r2SCAN run on SnAlAgS4 (No. 82) finished: lowest optical phonon at the zone centre (negative if imaginary) = 57.57 cm⁻¹, mean electronic relative permittivity = 5.627, mean lattice thermal conductivity at 300 K = 2.197 W/(m K), lattice thermal conductivity across the c axis at 300 K = 2.139 W/(m K), lattice thermal conductivity along the c axis at 300 K = 2.313 W/(m K), mean lattice thermal conductivity at 300 K with a single isotope of each element = 2.212 W/(m K)
evGW0@PBEsol run on ZnGaInO4 (No. 160), at 5 GPa finished: computed smallest direct gap = 3.441 eV; vs experimental value: ZnGaInO4 (R-3m) at ambient pressure: band gap = 3.27 eV (powder, optical gap)
LDA run on RbBaHgAs (F-43m) (remark: doubtful: it includes the strain energy of another functional's geometry) finished: formation energy = -0.59 eV/atom
rVV10 run on MoZrS3Te (No. 156) finished: volume = 22.6 Å³/atom
r2SCAN run on PtScMg (No. 63), -4.5% biaxial strain in the (001) plane finished: density of states within about 0.2 eV of the Fermi level = 0.588 states/eV per atom, energy relative to the unstrained cell = 44.00 meV/atom, mean in-plane stress, positive in tension = -8.392 GPa
r2SCAN+D3(BJ) run on GaBP2 (No. 160) finished: computed band gap = 0.73 eV
MS0 run on ordered Cs0.5Rb0.5AsF4 (No. 5) finished: mean electron effective mass = 1.56 m_e
PBEsol run on SnLi2Se3 (No. 44) finished: formation energy = -0.80 eV/atom
HSE12s run on HfCu2P2 (No. 164) finished: computed band gap = 0.00 eV
N12 run on tetragonal TiSrO3 (remark: without LO-TO splitting) finished: highest zone-center phonon frequency = 822 cm-1; vs experimental value: TiSrO3 (cubic perovskite, Pm-3m): highest zone-centre phonon = 546.1 cm⁻¹ (single crystal, 300 K, FTIR reflectivity)
evGW0@PBEsol run on Sr4HfPbO8 (P2/m) finished: computed smallest direct gap = 3.370 eV
PBEsol run on Mg5CdTeS2Se3 (Pmm2) finished: computed band gap = 0.30 eV